Task: estimate the r2SCAN result for Al3BO6 (P21).
Answer: shear modulus of elasticity 146.2 GPa and elastic modulus 362 GPa

Q: What does r2SCAN give for orthorhombic Mg2Ni3GaO8 (Imm2, orthorhombic)?
A: The largest local moment is 1.75 μB, the magnetisation μ0M is 0.09 T, the magnitude of the spin polarization at the Fermi level is 100 % and the energetic preference for ferromagnetism over the lowest-lying alternative ordering is -71 meV per magnetic atom.

Q: What does r2SCAN give for orthorhombic CaScNi3Si4 (Cmcm, orthorhombic)?
A: The magnetic moment is 0.00 Bohr magnetons per atom.

Q: What does DD-r2SCANH with spin-orbit coupling give for monoclinic Rb2LuInBr6 (Pc, monoclinic)?
A: The bandgap difference (lowest direct − fundamental, DD-r2SCANH) is 0.14 eV.

Task: estimate the r2SCAN result for rock-salt ScC (Fm-3m).
Answer: ΔHf -0.25 eV/atom

Q: What does r2SCAN give for hexagonal Ti2CrB6 (P6/mmm, hexagonal)?
A: The magnetic moment is 0.22 Bohr magnetons per atom.

Q: What does HSE06 give for monoclinic molybdenum tetraphosphide (C2/c, monoclinic)?
A: The calculated energy gap is 0.00 eV.

Q: What does r2SCAN give for Si3O4F4 (P212121)?
A: The r2SCAN-calculated ε_inf is 1.93.

Task: estimate the PBE result for trigonal NpOsPd (P3m1, trigonal).
Answer: ΔHf -0.10 eV/atom

Task: estimate the r2SCAN+rVV10 result for hexagonal CaCuAs (P6_3/mmc, hexagonal).
Answer: crystallographic density Dx 5.05 g/cm^3, energy relative to competing phases -86 meV per atom and cohesive energy (E_coh) 4.08 eV/atom

Task: estimate the HSE06 result for TiV2O7 (P21/m).
Answer: calculated smallest direct band-gap energy Eg,dir 3.64 eV

Task: estimate the r2SCAN+U result for rhombohedral BiUO4 (R-3m, rhombohedral).
Answer: crystallographic density Dx 10.36 g/cm^3 and energy relative to competing phases -14 meV per atom

Task: estimate the r2SCAN result for orthorhombic strontium zincate (Pnma, orthorhombic).
Answer: crystallographic density Dx 5.59 g/cm^3, energy relative to competing phases -13 meV per atom and cohesive energy (E_coh) 4.56 eV/atom

Q: What does r2SCAN give for trigonal KY2SbSe2 (P-3m1, trigonal)?
A: The crystallographic density Dx is 4.65 g/cm^3 and the cohesive energy (E_coh) is 4.60 eV/atom.

Q: What does r2SCAN give for cubic Co6RhIr (Fm-3m, cubic)?
A: The ΔHf is 0.01 eV/atom.

Q: What does the Bethe-Salpeter equation (on r2SCAN's bands) give for monoclinic LiBPO4F (Cc, monoclinic) (gap: HSE06)?
A: The Eb^BSE (lowest singlet exciton) is 1.581 eV, the energy of the first bright exciton relative to the lowest singlet exciton is 123 meV, the total oscillator strength f_tot of the first bright exciton is 0.36 per nm³, the oscillator strength f of the lowest-energy bright exciton, maximized over light polarization is 1.1 per nm³ and the E(S1) − E(T1) is 346.7 meV.

Experiment gives Cu2Mn3O8 (C2/m) a volume of 10.04 Å³/atom (diffraction).
Q: What does r2SCAN give for monoclinic Cu2Mn3O8 (C2/m, monoclinic)?
A: The volume per atom is 10.0 A^3/atom.

Q: What does PBE give for orthorhombic Pt4Sn (Cmmm, orthorhombic)?
A: The calculated energy gap is 0.00 eV.

Task: estimate the r2SCAN+U result for monoclinic NaCaCr2O6 (Pc, monoclinic).
Answer: crystallographic density Dx 3.88 g/cm^3 and energy relative to competing phases 156 meV per atom

Task: estimate the LDA result for rhombohedral Lu3InO6 (R-3, rhombohedral).
Answer: ΔHf -3.37 eV/atom

Q: What does PBE give for tetragonal ReRuBe2Si2 (P4mm, tetragonal)?
A: The crystallographic density Dx is 8.62 g/cm^3, the energy relative to competing phases is 74 meV per atom, the cohesive energy (E_coh) is 5.57 eV/atom and the N(EF) is 0.57 per eV per atom.

Q: What does r2SCAN give for cubic caesium calcium chloride?
A: The volume per atom is 31.6 A^3/atom.

Task: estimate the HSE06 result for tetragonal RbLiMnO2 (I-4m2, tetragonal).
Answer: calculated smallest direct band-gap energy Eg,dir 2.77 eV

Q: What does r2SCAN give for Ni2GaOF5 (I41md)?
A: The crystallographic density Dx is 5.08 g/cm^3, the energy relative to competing phases is 54 meV per atom and the cohesive energy (E_coh) is 4.42 eV/atom.

Task: estimate the r2SCAN result for monoclinic CuCoO(AsO4) (C2/c, monoclinic).
Answer: magnetic moment 0.00 Bohr magnetons per atom

Q: What does r2SCAN give for orthorhombic PbHgO2F2 (Fdd2, orthorhombic)?
A: The crystallographic density Dx is 9.22 g/cm^3, the energy relative to competing phases is 114 meV per atom and the cohesive energy (E_coh) is 3.09 eV/atom.

Q: What does r2SCAN give for TiMnAs (Pnma)?
A: The ΔHf is -0.76 eV/atom.

Q: What does optB86b-vdW give for orthorhombic LaSnBr5 (Amm2, orthorhombic)?
A: The magnetic moment is 0.00 Bohr magnetons per atom.

Task: estimate the r2SCAN result for Eu6TeO12 (R-3).
Answer: volume per atom 14.4 A^3/atom

Q: What does r2SCAN give for LiYB2C6 (P-6m2)?
A: The ΔHf is -0.17 eV/atom.

Task: estimate the r2SCAN result for trigonal TaMnSb2 (P-3m1, trigonal).
Answer: μ0H_K from r2SCAN -36.4 T, r2SCAN-calculated hardness parameter √(K/(μ₀M_s²)) 0.00, theoretical maximum energy product (r2SCAN) 0 kJ/m³ and μ_0M (r2SCAN) 0.51 T

Task: estimate the r2SCAN result for TiCu4Be (P-6m2).
Answer: volume per atom 11.9 A^3/atom